Computed values

compound	symmetry	case	experiment	method	result
Pb2Zn2S3Te	Amm2	-	-	HSE06 hybrid DFT	electron effective mass 0.45 electron masses
VHfTaS6	R-3, rhombohedral	R-3 site ordering, fraction of unlike pairs = 100%	-	rev-vdW-DF2	magnetic moment 0.21 μB per atom
Hg2Cd3Se4Te	Imm2, orthorhombic	(100) biaxial strain, ε = +1%	-	SOGGA11	computed smallest direct gap 0.709 eV
ScS2	C2/m	-	-	HSE06 hybrid DFT	density 3.089 g/cm³; mean distance to the nearest neighbour 2.390 Å; lattice constant a 8.534 Å; lattice constant b 3.978 Å; lattice constant c 6.937 Å; β of the conventional cell 95.26 °
RuO2	C2/m, monoclinic	(001) biaxial strain, ε = -0.5%	unstrained RuO2 (P42/mnm): volume = 10.46 Å³/atom (diffraction)	r2SCAN meta-GGA	volume 11.1 Å³ per atom
YSc4GaN6	P2/m, monoclinic	+4.5% [100] uniaxial strain	-	DFT-LDA	computed smallest direct gap 0.209 eV
V9Re4	R-3m	-	-	DFT (PBEsol)	density of states within about 0.4 eV of the Fermi level 1.134 states/eV per atom
TiMnTe4	C2/m	-0.8% biaxial strain in the (100) plane	-	rev-vdW-DF2	density of states within about 0.2 eV of the Fermi level 0.634 states/eV per atom; spin polarisation near the Fermi level -3.93 %; largest spin moment on one atom 2.838 μB; energy relative to the unstrained cell 0.454 meV/atom; mean in-plane stress, positive in tension -0.422 GPa
SnBr4	C2/c, monoclinic	pressurized to 8 GPa	-	GW (G₀W₀@HSE06)	computed band gap 4.18 eV
NaBi2TaO6	R3, rhombohedral	R3 site ordering, fraction of unlike pairs = 46%	-	r2SCAN meta-GGA	energy relative to the R3 order with 100% unlike pairs 41.61 meV/atom
As2Se3	-	2D sheet, isotropic in-plane strain of +2.4%	-	r2SCAN meta-GGA	mean distance to the nearest neighbour 2.477 Å; height between the outermost atoms 5.747 Å; shortest distance from Se to its first shell of neighbours 2.389 Å; longest distance from Se to its first shell of neighbours 2.863 Å
Ni3Ag3Sn2	P4mm, tetragonal	(001) in-plane biaxial strain of -3.6%, no out-of-plane cell relaxation	-	r2SCAN meta-GGA	density of states within about 0.2 eV of the Fermi level 0.508 states/eV per atom; mean in-plane stress, positive in tension -11.04 GPa